{"formula": "CdZn2Sn intermetallic", "sg": "F-43m, no. 216", "xc": "DFT (LDA)", "average Fermi velocity [10⁵ m/s]": 10.73}
{"formula": "NaTi2CAs", "sg": "P4mm, no. 99", "case": "under uniaxial strain of -1.2% in the [100] direction", "xc": "RPBE", "cell volume per atom [Å^3/atom]": 20.4}
{"formula": "HfGeSi2O8", "sg": "Cmm2, no. 35", "xc": "AM05", "harmonic mean of the directional hole effective masses [mₑ]": 1.741}
{"formula": "cesium copper oxide (CsCuO2)", "sg": "Cmcm, no. 63", "xc": "DFT-HSE06", "computed VBM–CBM gap [eV]": 2.95}
{"formula": "NbMoO5", "sg": "Amm2", "case": "+1% biaxial strain in the (010) plane", "xc": "DFT-PBEsol", "unit-cell edge length a [Å]": 3.833, "lattice parameter b [Å]": 3.809, "unit cell dimension c [Å]": 12.99, "density [g/cm³]": 4.707, "mean nearest-neighbor separation [Å]": 1.903, "minimum first-shell coordination distance d_min of O [Å]": 1.823}
{"formula": "Si2GeO6", "sg": "C222", "case": "-2% biaxial strain in the (001) plane", "xc": "DFT-PBE", "E(ε) − E(0) [meV atom⁻¹]": 4.675, "average in-plane normal stress (+ tensile, − compressive) [GPa]": -2.356}
{"formula": "LiAsSe2", "sg": "C2/m, no. 12", "xc": "HSE06@PBE", "computed minimum direct energy gap [eV]": 0.718, "experiment": "LiAsSe2 (Cc): band gap 1.11 eV (powder)"}
{"formula": "BaAl4 intermetallic", "sg": "I4/mmm, no. 139", "case": "under 2 GPa pressure", "xc": "WC", "mean density of states in a window of roughly ±0.2 eV centred on EF [states/eV per atom]": 0.275}
{"formula": "hexagonal close-packed elemental ruthenium", "case": "-1.6% (10-10) biaxial strain", "xc": "EAM (force field)", "E(ε) − E(0) [meV atom⁻¹]": 17.62, "average in-plane normal stress (+ tensile, − compressive) [GPa]": -13.94}
{"formula": "zeta phase FeZn13", "case": "biaxially strained by +2% in the (001) plane, cell otherwise fixed", "xc": "DFT (LDA)", "mean density of states in a window of roughly ±0.4 eV centred on EF [states/eV per atom]": 0.319, "spin polarisation near the Fermi level [%]": -10.58, "maximum spin magnetic moment on a single atom [μ_B]": 0.713}
{"formula": "gallium aluminum nitride (GaAl2N3)", "sg": "P3m1, no. 156", "case": "biaxially strained by +1.5% in the (10-10) plane, cell otherwise fixed", "xc": "GLLB-SC", "remark": "doubtful", "harmonic mean of the directional hole effective masses [mₑ]": 0.628}
{"formula": "Li2H2OS", "sg": "Pm, no. 6", "xc": "DFT-PBE", "unit-cell edge length a [Å]": 3.521, "lattice parameter b [Å]": 3.670, "unit cell dimension c [Å]": 5.359, "density [g/cm³]": 1.542, "mean nearest-neighbor separation [Å]": 1.425, "interaxial angle β in the conventional cell [°]": 96.14}
{"formula": "B2 NiMn", "sg": "Pm-3m, no. 221", "xc": "DFT-r2SCAN", "density [g/cm³]": 7.576, "mean nearest-neighbor separation [Å]": 2.529, "unit-cell edge length a [Å]": 2.920, "average of the 8 shortest interatomic distances from the Mn site [Å]": 2.529, "experiment": "a = 2.98 Å (diffraction)"}
{"formula": "beta-trisilicon tetranitride", "case": "biaxially strained by +1.5% in the (0001) plane, cell otherwise fixed", "xc": "DFT-PBE", "mean nearest-neighbor separation [Å]": 1.761, "minimum first-shell coordination distance d_min of Si [Å]": 1.761, "longest Si bond length in the first coordination shell [Å]": 1.769}
{"formula": "YFe4Al8 intermetallic", "sg": "I4/mmm, no. 139", "xc": "DFT-PBEsol", "cell volume per atom [Å^3/atom]": 14.3}
{"formula": "zirconium(IV) molybdate", "case": "two-dimensional structure, +3.2% in-plane uniaxial strain perpendicular to the shortest lattice vector", "xc": "PBE+U", "E_vac − E_VBM [eV]": 8.75}
{"formula": "yttrium scandium indium nitride (YSc2In2N5)", "sg": "R3m, no. 160", "case": "+3% (0001) biaxial strain", "xc": "DFT-PBEsol", "harmonic mean of the directional hole effective masses [mₑ]": 0.602}
{"formula": "Cr3Si-type Nb3Pt", "case": "under uniaxial strain of +1% in the [110] direction", "xc": "PET-OMat-S (machine-learned potential)", "E(ε) − E(0) [meV atom⁻¹]": 1.136, "uniaxial stress (+ tensile, − compressive) [GPa]": 2.018}
{"formula": "Co3NiSiPb", "sg": "P3m1, no. 156", "case": "-1.5% uniaxial deformation along [0001], cell otherwise fixed", "xc": "DFT-PBE", "net magnetization [μB per atom]": 0.36}
{"formula": "strontium nickel zinc fluoride (Sr2Ni2Zn5F18)", "sg": "P-1, no. 2", "xc": "PBE+U", "cell volume per atom [Å^3/atom]": 12.8}
{"formula": "HfFe2", "sg": "Fd-3m", "xc": "DFT-PBE", "net magnetization [μB per atom]": 1.02, "experiment": "saturation moment per atom 0.973 μB (MgCu2 type)"}
{"formula": "GeHf3O8", "sg": "Cmmm, no. 65", "xc": "PET-OMat-S (machine-learned potential)", "cell volume per atom [Å^3/atom]": 12.0}
{"formula": "Pb2SbVO6", "sg": "P4/mmm, no. 123", "xc": "PET-OMat-S (machine-learned potential)", "wavenumber of the lowest-lying optical phonon at the Brillouin zone centre (negative if imaginary) [cm^-1]": -73.15}
{"formula": "MoTaNbC3", "sg": "P3m1", "xc": "DFT-r2SCAN", "formation energy from the elements [eV/atom]": -0.44}